DFT results

Crystal  Symmetry  Case  Functional  Remark  Result  experimental value
Sr$_2$Sb$_2$O$_5$  C2/m  -  PBEsol  doubtful  hole effective mass m$_h$* harmonically averaged over directions 0.909 mₑ  -
ZnMgO$_2$  Pmmn  +1% biaxial strain parallel to (100)  HSE06  -  calculated E$_g$ 4.12 eV  ZnMgO2 (alloy, P63mc): band gap = 4.5 eV (film)
MgBe2SeS2  Cc  -  HSE06  doubtful: it includes the strain energy of another functional's geometry  mixing enthalpy with respect to Cc MgBe$_2$Se$_3$ and Cc MgBe$_2$S$_3$ 3.560 meV/atom  -
SrCdCu$_{4}$O$_{6}$  Pmm2  -  PBEsol+D3(BJ)  doubtful: it includes the strain energy of another functional's geometry  mixing enthalpy with respect to Pmmn SrCu$_2$O$_3$ and Pmmn CdCu$_2$O$_3$ 8.619 meV/atom  -
Ag$_3$Ir$_2$  R$\bar{3}$m  -  r2SCAN+rVV10  -  formation enthalpy 0.29 eV atom⁻¹  -
rhombohedral Sb$_2$Te$_3$  -  +3.6% shear, axes [11$\bar{2}$0] and [0001]  LDA  -  strain energy per atom 5.257 meV/atom; τ 1.452 GPa  -
ThHf$_2$O$_3$I$_6$  Cm  -  r2SCAN+D3(BJ)  -  cell volume per atom 25.6 A^3/atom  -
ZrKO$_3$  C2/m  -  HSE06  -  calculated smallest direct gap 5.151 eV  -
ZrHf$_2$S$_2$Te$_2$Se$_2$  C2/m  -  r2SCAN+D3(BJ)  -  mean bond length at the Se site for 3-fold coordination 2.685 angstrom; mean bond length at the Te site for 3-fold coordination 2.889 angstrom  -
Pt  -  +1% biaxial strain parallel to (110)  r2SCAN+SOC  -  density of states N(E) averaged over approximately E$_F$ ± 0.2 eV 1.582 states/eV per atom; Fermi-surface average of v$_F$ 4.099 10⁵ m/s; direction-averaged Drude plasma frequency 7.535 eV; mean ρ$_0$ × λ over crystal directions 4.388 10⁻¹⁶ Ω m²; strain energy per atom 2.607 meV/atom; mean in-plane stress (negative in compression) 2.939 GPa  unstrained Pt (Fm-3m): plasma energy = 6.6 eV (300 K, infrared Drude fit)
zircon-type VScO$_4$  I4$_1$/amd  -  PBEsol  -  lowest zone-center optical phonon frequency (negative if imaginary) 100.0 cm-1; lattice thermal conductivity at room temperature, averaged over x, y and z 3.687 W/mK; 300 K lattice thermal conductivity (LTC) transverse to the c axis 3.765 W/mK; c-axis lattice thermal conductivity at room temperature 3.530 W/mK; isotropic average of the lattice thermal conductivity tensor at room temperature in the absence of isotopic disorder 3.689 W/mK  -
Al$_3$Pt  P$\bar{3}$m1  -  SG4  doubtful  c-axis Drude plasma frequency 6.520 eV  -
In$_3$NP$_2$  Imm2  -  PET-OMAD-S (machine-learned potential)  without LO-TO splitting  highest phonon wavenumber at q = 0 (without LO–TO splitting) 504 cm-1  -
MoS3  Imma  -  PBEsol  -  density of states N(E) averaged over approximately E$_F$ ± 0.2 eV 0.677 states/eV per atom  -
Ca$_3$SbBr$_3$  Pm$\bar{3}$m  -  PBEsol  -  formation enthalpy -1.80 eV atom⁻¹  -
Pt$_2$NbGe$_3$  Pm  -  PET-OMat-S (machine-learned potential)  -  Hill shear modulus 42.53 GPa; Hill-averaged Young's modulus 113.3 GPa; Poisson's ratio (Hill) 0.332; polycrystalline P-wave velocity 3.897 km s⁻¹; transverse acoustic velocity v$_T$ in polycrystalline form 1.955 km s⁻¹; Debye characteristic temperature from elastic data 251.8 K  -
InCuSi$_2$O$_6$  R32  -  LDA  -  calculated E$_g$ 0.00 eV  -
AlGa$_2$NP$_2$  I$\bar{4}$m2  +3% [001] uniaxial strain  PET-OMAD-S+D3(BJ) (machine-learned potential)  -  lattice thermal conductivity at room temperature, averaged over x, y and z 27.29 W/mK; 300 K lattice thermal conductivity (LTC) transverse to the c axis 29.96 W/mK; isotropic average of the lattice thermal conductivity tensor at room temperature in the absence of isotopic disorder 27.86 W/mK  -
AlAgSe$_2$  R$\bar{3}$m  -  HSE06  -  calculated E$_g$ 1.80 eV  AlAgSe2 (chalcopyrite, I-42d): band gap = 2.55 eV
Nb3CN2  Amm2  -  LAK  doubtful: it includes the strain energy of another functional's geometry  formation enthalpy -0.83 eV atom⁻¹  -
WTi$_2$  Cmcm  -  r²SCAN  -  calculated E$_g$ 0.00 eV  -
AgNiSr$_2$Si$_6$  Amm2  -  PBEsol  -  density of states N(E) averaged over approximately E$_F$ ± 0.4 eV 0.307 states/eV per atom; Hill shear modulus 49.22 GPa; Hill-averaged Young's modulus 124.5 GPa; highest zone-center phonon frequency of the computed cell 373.0 cm-1; mixing enthalpy with respect to I4mm SrAgSi$_3$ and I4mm SrNiSi$_3$ -7.266 meV/atom; Poisson's ratio (Hill) 0.265  -
ScKSe$_2$  R$\bar{3}$m  -  r²SCAN  -  cell volume per atom 26.1 A^3/atom  -
InGa2Te2Se  Cm  -3% biaxial strain in the (001) plane  HISS+SOC  -  calculated smallest direct gap 2.013 eV  -
Rh2CuAl3  P3m1  -  optB88-vdW  -  cell volume per atom 14.6 A^3/atom  -
Mg$_2$BaSb$_2$  C2/c  -  HSE06  -  calculated smallest direct gap 1.796 eV  -
LaRb$_3$Br$_6$  R$\bar{3}$  -  HSE06  -  calculated E$_g$ 5.72 eV  -
Ga3BP4  Cm  -  PBEsol  -  CBM effective mass 0.36 mₑ  -
Cu$_2$BaS$_2$  I4$_1$/amd  -  HSE06  -  calculated smallest direct gap 2.712 eV  Cu2BaS2 (α, Pnma): band gap = 2.3 eV
TiHf$_2$Se$_6$  R$\bar{3}$  +3% biaxial strain parallel to (0001)  r2SCAN+rVV10  -  calculated smallest direct gap 0.666 eV  -
PtRu$_2$Ta  C2/m  -  WC  -  calculated E$_g$ 0.00 eV  -
RbPBr$_6$  C2/m  -1.5% biaxial strain parallel to (001)  TPSSh  -  calculated E$_g$ 1.38 eV  -